CuLa₄O₇ (C2/m, No. 12), at 5 gigapascals by DFT (r2SCAN) => longest La bond length in the first coordination shell 2.805 Å, relative volume variation -3.620 %
Li₄EuP₃ (P4/mmm, No. 123) by SevenNet-0 (machine-learned potential) => single-crystal elastic constant C44 31.41 GPa, Poisson's ratio (Hill) 0.227, aggregate compressional wave velocity VP 5.088 km/s, aggregate shear-wave velocity VS 3.025 km/s, θD from the mean sound velocity 384.9 K
AgCo (R-3m, No. 166), +1.6% (0001) biaxial strain by r²SCAN-L => total magnetic moment per atom 0.9 μ_B/atom
InZnNi₆ (P-6m2, No. 187), moments aligned ferromagnetically by DFT (PBEsol) => enthalpy of formation -0.1 eV/atom
C₈H₈N₂O₂ (C2/c, No. 15), at 1.5 gigapascals by r²SCAN+D4 => hole effective mass mh* harmonically averaged over directions 2.819 mₑ
CrKF₆ (R-3, No. 148), magnetic ordering: UUD by DFT (PBEsol) => total magnetic moment per atom 0.0 μ_B/atom
Pb3Ti2SnO9 (Cm), -3% uniaxial strain along [001] by DFT (r2SCAN) => unit-cell edge length a 10.02 Å, unit-cell edge length b 5.679 Å, c-axis lattice parameter 6.735 Å, crystallographic density Dx 8.490 g/cm^3, mean nearest-neighbor separation 2.033 Å, shortest Sn–neighbor distance in the first coordination shell 2.000 Å
VTiAs2 (Pmc21) by DFT (PBEsol) => cell volume per atom 16 Å^3/atom
PbO (P6₃mc, No. 186) by r²SCAN+rVV10 => cell volume per atom 19 Å^3/atom [measured: PbO (P4/nmm): volume 19.63 Å³/atom (78 K, diffraction)]
ordered In₀.₈₇₅Ga₀.₁₂₅As₀.₆₂₅Sb₀.₃₇₅ (R3m, No. 160) by PET-MAD-S 1.6 (machine-learned potential) => softest optical mode frequency at q = 0 (negative if unstable) 20.59 1/cm
SnSr₂O₄ (P4₂/ncm, No. 138), +2.4% (001) biaxial strain by DFT (r2SCAN) => unit-cell edge length a 5.919 Å, c-axis lattice parameter 12.30 Å, crystallographic density Dx 5.518 g/cm^3, mean nearest-neighbor separation 2.165 Å, shortest O–neighbor distance in the first coordination shell 2.040 Å, longest O bond length in the first coordination shell 2.122 Å
Al₂ZrN (Cmmm, No. 65) by DFT (r2SCAN) => enthalpy of formation -0.7 eV/atom
Ga₂NiCu₃Au₂ (Amm2, No. 38) by DFT (PBEsol) => electronic density of states near the Fermi level (within about 0.2 eV) 0.356 states/eV per atom, isotropic shear modulus μ (Hill approximation) 34.58 GPa, modulus of elasticity (Hill average) 96.70 GPa, Poisson's ratio (Hill) 0.398, aggregate compressional wave velocity VP 4.124 km/s, aggregate shear-wave velocity VS 1.696 km/s
UNa₂O₄ (Cmmm, No. 65) by DFT (PBEsol) => cell volume per atom 16 Å^3/atom [measured: UNa2O4 (Pccn): volume 14.49 Å³/atom (diffraction)]
InYCs₂I₆ (P4/mmm, No. 123) by DFT (PBEsol) => enthalpy of formation -1.4 eV/atom
Au₃Ge (Pm-3m, No. 221) by DFT (PBEsol) => electronic density of states near the Fermi level (within about 0.2 eV) 0.292 states/eV per atom, average vF 8.974 10⁵ m/s, isotropic shear modulus μ (Hill approximation) 8.68 GPa, modulus of elasticity (Hill average) 25.50 GPa, energy difference ΔE with respect to the Pmmn phase 49.80 meV atom⁻¹, Poisson's ratio (Hill) 0.469